First-principles data

Formula  Symmetry  Case  Theory  Volume per atom [Å^3/atom]  measured
CsRb3F2Br2  I4/mmm  -  DFT (LDA)  31.7  -
beta-tridymite silicon dioxide  -  -  DFT (LDA)  16.9  volume 15.23 Å³/atom (diffraction)
YScB2O6  R-3  +3% biaxial strain in the (0001) plane  PET-OMat-S (machine-learned potential)  11.4  -
ZrTi3N4  Pm-3m  -  DFT-PBEsol  10.1  -